Computed values

| Formula | Symmetry | Method | Remark | Result | experiment |
|---|---|---|---|---|---|
| EuPo | Fm-3m | PBEsol | without LO-TO splitting | top zone-centre optical mode 105 cm⁻¹ | - |
| Rh2O3(II)-type Al<sub>2</sub>O<sub>3</sub> | - | LDA | - | mean atomic volume 8.1 Å³ per atom | Al2O3 (R-3c): volume = 8.47 Å³/atom (300 K, diffraction) |